yttrium lutetium aluminum oxide (YLuAl2O6) (space group I-42m) / PET-OMat-S (machine-learned potential) / mean atomic volume 10.1 Å³ per atom
NiCo3GeSi3 (space group Pm) / optB88-vdW / calculated band gap 0.00 eV
BaCaZrTiO6 (space group F-43m) / GGA-PBEsol / crystal density 5.231 g cm⁻³ / mean distance to the closest neighbouring atom 2.147 Å / a 8.061 Å / mean distance d_avg of the 12 nearest atoms from the Ca site 2.851 Å
TiZrS2Se2, two-dimensional crystal / GGA-PBE / ionization energy 5.55 eV
HfZrSe4, sheet, +3% biaxial strain in its plane / GGA-PBEsol / mean distance to the closest neighbouring atom 2.679 Å / vertical height h between the lowest and highest atoms 3.050 Å / shortest Se–neighbor distance in the first coordination shell 2.673 Å / longest center-to-vertex distance in the Se coordination polyhedron 2.701 Å
yttrium indium nitride (YIn4N5) (space group I4/m), -1.5% biaxial strain in the (001) plane / GFN1-xTB (tight binding) / mean atomic volume 7.4 Å³ per atom
rock-salt GeC / revPBE / mean magnitude of the group velocity on the Fermi surface 7.109 10⁵ m/s
lutetium cobalt nickel carbide (Lu5Co4Ni15C6) (space group P6/mmm) / GGA-PBE / net magnetization 0.00 μB/atom
Zn3Sb2O8 (space group P2_1/c) / PBE0@PBE / calculated lowest direct band-gap energy E_dir 3.683 eV
ZnGeAs2 (space group R3m), +3.6% shear strain between [1-100] and [0001] / r²SCAN / strain energy per atom 2.994 meV per atom / shear component of the stress tensor 1.138 GPa
titanium gallium boride (Ti2GaB) (space group P6_3/mmc) / GGA-PBEsol (remark: without LO-TO splitting) / highest Γ-point phonon frequency 616 cm-1
hexagonal graphite (C), +1% biaxial strain in the (0001) plane / GFN1-xTB (tight binding) / mean atomic volume 8.7 Å³ per atom [measured: unstrained C (P63/mmc): volume 8.82 Å³/atom (diffraction)]
potassium copper vanadium nitride (KCuVN2) (space group P-4m2), -0.5% biaxial strain in the (001) plane / DFT-LDA (remark: doubtful) / spin polarization P close to the Fermi level -4.49 % / maximum local spin moment 0.164 μB
CdSnO3 (space group R32) / PBE+D3(BJ) / polycrystalline shear modulus in the Voigt-Reuss-Hill approximation 47.95 GPa / modulus of elasticity (Hill average) 129.1 GPa / stiffness matrix element C11 230.1 GPa / stiffness matrix element C12 139.3 GPa / stiffness matrix element C13 90.01 GPa
Sn3Ge3Si4 (space group Imm2), +1.5% uniaxial strain along [010] / SevenNet-0 (machine-learned potential) / mean atomic volume 25.4 Å³ per atom
KNa2SbBr6 (space group P4/m) / GGA-PBE / calculated lowest direct band-gap energy E_dir 0.882 eV
titanium ruthenium arsenide (TiRuAs) (space group P-62m), at 2 GPa / PW91 / density of states N(E) averaged over approximately E_F ± 0.2 eV 0.797 states/eV per atom
wurtzite InAs (space group P6_3mc) / PBE+D3(BJ) / mean atomic volume 29.0 Å³ per atom [measured: InAs (F-43m): volume 27.79 Å³/atom (diffraction)]
yttrium aluminum oxide (YAl3O6) (space group C2/m) / GGA-PBE / formation energy -3.03 eV/atom
lanthanum yttrium lutetium oxide (LaYLu2O6) (space group Pm), -2% uniaxial strain along [100] / GGA-PBEsol / mean atomic volume 13.5 Å³ per atom
CaHf2O5 (space group Cmcm) / SevenNet-l3i5 (machine-learned potential) (remark: without LO-TO splitting) / highest Γ-point phonon frequency 706 cm-1
tantalum tungsten carbide (Ta3WC4) (space group Pmmm) / vdW-DF-cx / formation energy -0.47 eV/atom
Al5P3As2 (space group R3m) / SevenNet-l3i5 (machine-learned potential) / bulk modulus K 79 GPa
Bi3SbSTe5 (space group P1) / PBE+D3 (remark: doubtful: the gap is so narrow that the bands may be inverted) / harmonic mean of the directional hole effective masses 0.130 mₑ
α-GaPO4 (space group P3_121), +2.4% biaxial strain in the (0001) plane / GGA-PBE / calculated lowest direct band-gap energy E_dir 4.431 eV [measured: unstrained GaPO4 (P3121): band gap 7.1 eV]
BeCo intermetallic (space group Pm-3m) / GGA-PBEsol / net magnetization 0.19 μB/atom
MgCo6P4 (space group P-6m2), -1% uniaxial strain along [0001] / r²SCAN / mean atomic volume 11.1 Å³ per atom [measured: unstrained MgCo6P4 (P-6m2): volume 11.62 Å³/atom (diffraction)]
Mo4Ag intermetallic (space group Fmmm), +3% uniaxial strain along [010], other dimensions held / EAM (force field) / strain energy per atom 14.08 meV per atom / uniaxial stress σ (positive in tension) 9.110 GPa
LaGaGe (space group P-6m2) / GGA-PBEsol / mean atomic volume 23.0 Å³ per atom
scandium gallium aluminum oxide (Sc2GaAlO6) (space group P-6m2) / SevenNet-l3i5 (machine-learned potential) / mean atomic volume 11.0 Å³ per atom
tungsten molybdenum telluride (WMoTe4), two-dimensional crystal / DFT-LDA / E_vac − E_CBM 3.92 eV
zinc-blende AlAs (space group F-43m), -1.6% biaxial strain in the (110) plane / CHGNet 0.3.0 (machine-learned potential) / strain energy per atom 1.526 meV per atom / average in-plane stress (σ_xx + σ_yy)/2 (tensile > 0) -0.621 GPa